First-principles data

r2SCAN predicts that CaZn6Ga6 [Immm] (remark: metallic, and in good metals electrons carry most of the heat) has a bulk over shear modulus of 4.35, a longitudinal sound speed of 3.74 km/s, a transverse sound speed of 1.57 km/s, a mean sound speed of 1.77 km/s, a Debye temperature of 207 K and a minimum lattice thermal conductivity of 0.58 W/(m K).

r2SCAN gives hexagonal Sn₃Au₇Y₃ [P6₃/m] (remark: metallic, and in good metals electrons carry most of the heat) a bulk over shear modulus of 3.90, a longitudinal sound speed of 3.26 km/s, a transverse sound speed of 1.43 km/s, a mean sound speed of 1.61 km/s, a Debye temperature of 173 K and a minimum lattice thermal conductivity of 0.44 W/(m K).

r2SCAN gives monoclinic Co₆FeSi₃ [P2₁/m] (remark: metallic, and in good metals electrons carry most of the heat) a bulk over shear modulus of 2.24, a longitudinal sound speed of 6.99 km/s, a transverse sound speed of 3.70 km/s, a mean sound speed of 4.13 km/s, a Debye temperature of 559 K and a minimum lattice thermal conductivity of 1.6 W/(m K).

r2SCAN predicts that quaternary Heusler SnCoFeTi (remark: metallic, and in good metals electrons carry most of the heat) has a bulk over shear modulus of 1.63, a longitudinal sound speed of 5.76 km/s, a transverse sound speed of 3.35 km/s, a mean sound speed of 3.71 km/s, a Debye temperature of 458 K and a minimum lattice thermal conductivity of 1.2 W/(m K).

r2SCAN predicts that tetragonal IrNiZr₄ [I422] (remark: metallic, and in good metals electrons carry most of the heat) has a bulk over shear modulus of 5.11, a longitudinal sound speed of 4.35 km/s, a transverse sound speed of 1.71 km/s, a mean sound speed of 1.94 km/s, a Debye temperature of 216 K and a minimum lattice thermal conductivity of 0.60 W/(m K).

r2SCAN predicts that monoclinic Rh₃Co₂ [C2/m] (remark: metallic, and in good metals electrons carry most of the heat) has a bulk over shear modulus of 2.34, a longitudinal sound speed of 5.59 km/s, a transverse sound speed of 2.92 km/s, a mean sound speed of 3.27 km/s, a Debye temperature of 415 K and a minimum lattice thermal conductivity of 1.2 W/(m K).

r2SCAN predicts that tetragonal Sn₃GaMg₄ [P4/mmm] (remark: metallic, and in good metals electrons carry most of the heat) has a bulk over shear modulus of 3.89, a longitudinal sound speed of 3.76 km/s, a transverse sound speed of 1.65 km/s, a mean sound speed of 1.86 km/s, a Debye temperature of 197 K and a minimum lattice thermal conductivity of 0.50 W/(m K).

r2SCAN predicts that monoclinic Mg₂Sr₆Ba [C2/m] (remark: metallic, and in good metals electrons carry most of the heat) has a bulk over shear modulus of 1.65, a longitudinal sound speed of 3.00 km/s, a transverse sound speed of 1.74 km/s, a mean sound speed of 1.93 km/s, a Debye temperature of 157 K and a minimum lattice thermal conductivity of 0.27 W/(m K).

r2SCAN+U gives monoclinic Ni₂La₂O₅ [C2/c] a bulk over shear modulus of 3.27, a longitudinal sound speed of 5.25 km/s, a transverse sound speed of 2.45 km/s, a mean sound speed of 2.75 km/s, a Debye temperature of 351 K and a minimum lattice thermal conductivity of 1.0 W/(m K).

r2SCAN predicts that orthorhombic VCuAgO₄ [Pnma] has a bulk over shear modulus of 2.93, a longitudinal sound speed of 4.97 km/s, a transverse sound speed of 2.41 km/s, a mean sound speed of 2.70 km/s, a Debye temperature of 352 K and a minimum lattice thermal conductivity of 1.0 W/(m K). When it is measured, the Debye temperature is 342 K (orthorhombic, powder, calorimetric, relaxation calorimetry).

r2SCAN gives MgAgAl [Imma] (remark: metallic, and in good metals electrons carry most of the heat) a bulk over shear modulus of 1.74, a longitudinal sound speed of 5.46 km/s, a transverse sound speed of 3.11 km/s, a mean sound speed of 3.46 km/s, a Debye temperature of 392 K and a minimum lattice thermal conductivity of 0.94 W/(m K).

r2SCAN predicts that orthorhombic Sn₂Mn [Fddd] (remark: metallic, and in good metals electrons carry most of the heat) has a bulk over shear modulus of 1.35, a longitudinal sound speed of 3.73 km/s, a transverse sound speed of 2.27 km/s, a mean sound speed of 2.51 km/s, a Debye temperature of 272 K and a minimum lattice thermal conductivity of 0.61 W/(m K).

r2SCAN gives orthorhombic In₃Au₂AgY₂Sr [Amm2] (remark: metallic, and in good metals electrons carry most of the heat) a bulk over shear modulus of 2.15, a longitudinal sound speed of 3.70 km/s, a transverse sound speed of 1.98 km/s, a mean sound speed of 2.21 km/s, a Debye temperature of 229 K and a minimum lattice thermal conductivity of 0.51 W/(m K).

r2SCAN+rVV10 gives Ba2GaSb2 [Ibam] (remark: metallic, and in good metals electrons carry most of the heat) a bulk over shear modulus of 2.16, a longitudinal sound speed of 3.23 km/s, a transverse sound speed of 1.73 km/s, a mean sound speed of 1.93 km/s, a Debye temperature of 174 K and a minimum lattice thermal conductivity of 0.34 W/(m K).

r2SCAN predicts that VNi5In [P4/mmm] (remark: metallic, and in good metals electrons carry most of the heat) has a bulk over shear modulus of 2.30, a longitudinal sound speed of 5.51 km/s, a transverse sound speed of 2.89 km/s, a mean sound speed of 3.23 km/s, a Debye temperature of 410 K and a minimum lattice thermal conductivity of 1.1 W/(m K).

r2SCAN predicts that Ca2ZrSnO6 [R3] has a bulk over shear modulus of 1.97, a longitudinal sound speed of 7.36 km/s, a transverse sound speed of 4.05 km/s, a mean sound speed of 4.52 km/s, a Debye temperature of 573 K and a minimum lattice thermal conductivity of 1.6 W/(m K).

r2SCAN predicts that monoclinic Ga₂AgSc₈ [C2/m] (remark: metallic, and in good metals electrons carry most of the heat) has a bulk over shear modulus of 2.33, a longitudinal sound speed of 5.00 km/s, a transverse sound speed of 2.61 km/s, a mean sound speed of 2.92 km/s, a Debye temperature of 310 K and a minimum lattice thermal conductivity of 0.72 W/(m K).

r2SCAN+rVV10 gives Tl5Pb3Br12 [P-62m] (remark: metallic, and in good metals electrons carry most of the heat) a bulk over shear modulus of 3.11, a longitudinal sound speed of 1.92 km/s, a transverse sound speed of 0.91 km/s, a mean sound speed of 1.02 km/s, a Debye temperature of 94 K and a minimum lattice thermal conductivity of 0.20 W/(m K).

r2SCAN+rVV10 gives monoclinic InK₃Cl₆ [P2₁/c] a bulk over shear modulus of 2.18, a longitudinal sound speed of 3.60 km/s, a transverse sound speed of 1.92 km/s, a mean sound speed of 2.15 km/s, a Debye temperature of 211 K and a minimum lattice thermal conductivity of 0.45 W/(m K).

r2SCAN gives tetragonal AuPdLaGe₂ [P4/nmm] (remark: metallic, and in good metals electrons carry most of the heat) a bulk over shear modulus of 2.64, a longitudinal sound speed of 4.16 km/s, a transverse sound speed of 2.09 km/s, a mean sound speed of 2.34 km/s, a Debye temperature of 256 K and a minimum lattice thermal conductivity of 0.63 W/(m K).

r2SCAN gives tetragonal CuRhNi₂ [I4/mmm] (remark: metallic, and in good metals electrons carry most of the heat) a bulk over shear modulus of 2.43, a longitudinal sound speed of 5.70 km/s, a transverse sound speed of 2.93 km/s, a mean sound speed of 3.29 km/s, a Debye temperature of 431 K and a minimum lattice thermal conductivity of 1.2 W/(m K).

r2SCAN+rVV10 predicts that orthorhombic ScMnBa₂Te₅ [Cmc2₁] (remark: metallic, and in good metals electrons carry most of the heat) has a bulk over shear modulus of 2.32, a longitudinal sound speed of 3.05 km/s, a transverse sound speed of 1.60 km/s, a mean sound speed of 1.79 km/s, a Debye temperature of 164 K and a minimum lattice thermal conductivity of 0.33 W/(m K).

r2SCAN gives rhombohedral CuZr₄C₂N [R3̄m] (remark: metallic, and in good metals electrons carry most of the heat) a bulk over shear modulus of 1.63, a longitudinal sound speed of 6.97 km/s, a transverse sound speed of 4.05 km/s, a mean sound speed of 4.50 km/s, a Debye temperature of 553 K and a minimum lattice thermal conductivity of 1.4 W/(m K).

r2SCAN predicts that tetragonal Ru₂HfSc [P4/mmm] (remark: metallic, and in good metals electrons carry most of the heat) has a bulk over shear modulus of 2.05, a longitudinal sound speed of 5.28 km/s, a transverse sound speed of 2.87 km/s, a mean sound speed of 3.20 km/s, a Debye temperature of 374 K and a minimum lattice thermal conductivity of 0.94 W/(m K).